crystal, space group, case, method, result, experimental value
HfOCl2, Immm, -, r²SCAN+rVV10, magnetic moment 0.00 μB/atom, -
Al6Au2Pt, No. 164, -, "r²SCAN, for the best-conducting or the mean polarisation", lowest plasmon excitation energy (polarization-averaged or polarized along the best-conducting direction) 2.55 eV, -
MgIn2S4, Fd-3m, -, HSE06, magnetic moment 0.00 μB/atom, -
HfF4, I4/mmm, -, optB86b-vdW, atomic volume 13.3 Å^3/atom, HfF4 (C2/c): volume = 11.89 Å³/atom (diffraction)
SiO3, No. 15, -, r2SCAN, bulk elastic modulus 51 GPa, -
PbSr3O4, No. 221, (310)-oriented surface, r2SCAN, surface energy σ 0.67 J/m2, -
Sn5VO3, P21, -, r2SCAN, computed energy gap 0.00 eV, -
AlSbO4, No. 109, temperature: 300, r2SCAN, "lattice thermal conductivity along the c axis at 300 K (BTE, r2SCAN) 31.20 W/m·K", -
CuAuAl2Te4, I-42m, -, r2SCAN, ΔEf -0.37 eV atom⁻¹, -
Ba2CuTeO6, C2/m, -, r²SCAN+U, ρ_calc 6.56 g/cm^3; energy above the convex hull of competing phases -20 meV atom⁻¹, -
K2In2BiSb, P4/nmm, -, PBEsol, atomic volume 36.3 Å^3/atom, -
Y4BaGe3Si2O17, No. 2, -, HSE06, computed min. direct gap 5.75 eV; ρ_calc 4.57 g/cm^3; energy above the convex hull of competing phases 0 meV atom⁻¹, -
CdZnSi2P4, I-4, -, HSE06, ΔEf -0.32 eV atom⁻¹, -
Cu3HgZn2GaSiTe8, P222, -, phonons at Γ and the response to a field (r²SCAN), static relative permittivity supplied to AMSET 13.9; effective PO phonon energy ħω_PO 16 meV, -
CoPaGe, No. 62, -, r²SCAN's bands fitted to HSE06's (with spin-orbit coupling), E_CBM − E_VBM of the bands used (HSE06+SOC) 0.45 eV, -
InAsSe3, No. 8, -, r²SCAN+rVV10, magnetic moment 0.00 μB/atom, -